First-principles data

Compound & Symmetry & System & Functional & Remark & Result & expt. \\
\hline
trigonal copper indium aluminum oxide (Cu$_2$InAlO$_4$) & P$\bar{3}$m1, no. 164 & (10$\bar{1}$0) facet, t$_{film}$ = 5.3 Å & r2SCAN & - & γ$_{surf}$ 0.75 J m⁻² & - \\
monoclinic CsRbTeSe$_4$ & Cm, no. 8 & - & MS2 & doubtful: it includes the strain energy of another functional's geometry & mixing energy relative to Rb$_2$TeSe$_4$ and Cs$_2$TeSe$_4$ in the C2/m structure 5.376 meV/atom & - \\
Ba & Fm-3m & - & PBEsol & - & atomic volume 58.2 Å³ per atom & Ba (Im-3m): volume 62.50 Å³/atom (5 K, diffraction) \\
rock-salt InN & Fm-3m & - & r2SCAN & - & atomic volume 12.6 Å³ per atom & InN (P63mc): volume 15.39 Å³/atom (diffraction) \\
GeBi$_2$Te$_4$ & - & neutral V$_{\mathrm{Ge}}$ in a sheet, 28-site supercell & PBEsol & - & separation of the outermost nuclei along the surface normal 10.99 Å; mean outward relaxation of the nearest neighbours around the defect -0.229 Å; maximum host-atom displacement 0.243 Å & - \\
rhombohedral In$_4$AlP$_3$As$_2$ & R3m, no. 160 & (11$\bar{2}$0) facet, t$_{film}$ = 4.1 Å & PBE & doubtful: it includes the strain energy of another functional's geometry & γ$_{surf}$ 0.46 J m⁻² & - \\
SiGe & Pmma & (001) surface, 16.5 Å film, hydrogen-capped & LDA & - & nucleus-to-nucleus film thickness excluding hydrogen atoms 15.00 Å; d$_{min}$ (non-H atoms only) 2.351 Å & - \\
Cd3HgTe4 & Pm & neutral Hg-on-Cd antisite (site 2 of 3), 32-atom cell & PBEsol & - & mean outward relaxation of the nearest neighbours around the defect 0.007 Å; maximum host-atom displacement 0.009 Å & - \\
MgCdS2 & R-3m & (11-20) surface, 7.6 Å film & r2SCAN & - & mean NN distance 2.483 Å; slab thickness between the outermost nuclei 5.855 Å; shortest interatomic distance 2.420 Å & - \\
FeSiO3 & C2/c & - & PBE0 & - & total magnetic moment per atom 0.80 μB/atom & - \\
trigonal cadmium magnesium telluride (CdMgTe$_2$) & P3m1, no. 156 & (11$\bar{2}$0) facet, t$_{film}$ = 7.0 Å & r2SCAN & - & VBM depth below vacuum 5.90 eV & - \\
WC-type NbN & - & (11$\bar{2}$0) facet, t$_{film}$ = 8.9 Å & revPBE & - & average DOS within approximately ±0.2 eV of the Fermi level 0.563 states/eV per atom & - \\
Cd2GaTaP4 & Pmm2 & Ge substituting for P (next to 2 Cd and 2 Ta), 1 in 16 & r2SCAN+rVV10 & - & substitution energy E$_{sub}$ 1.91 eV & - \\
CdHg2Te3 & Imm2 & (010) surface, 13.8 Å film & HSE06+D3(BJ) & - & VBM depth below vacuum 5.45 eV & - \\
Ru & Fm-3m & Au substituting for Ru, 1 in 27 & PBEsol & - & substitution energy E$_{sub}$ 0.54 eV & - \\
rhombohedral InBAs$_2$ & R3m, no. 160 & (11$\bar{2}$0) facet, t$_{film}$ = 7.5 Å & LDA & - & calculated E$_g$ 0.42 eV & - \\